As measured, RhSn (P213) has a volume of 16.92 Å³/atom (diffraction).
Q: What does MS2 give for cubic RhSn (Pm-3m)?
A: The atomic volume is 16.7 Å3/atom.

Q: What does DFT-HSE06 give for orthorhombic Pb4TiRuO8 (Cmmm)?
A: The magnetic moment per atom is 0.14 Bohr magnetons per atom.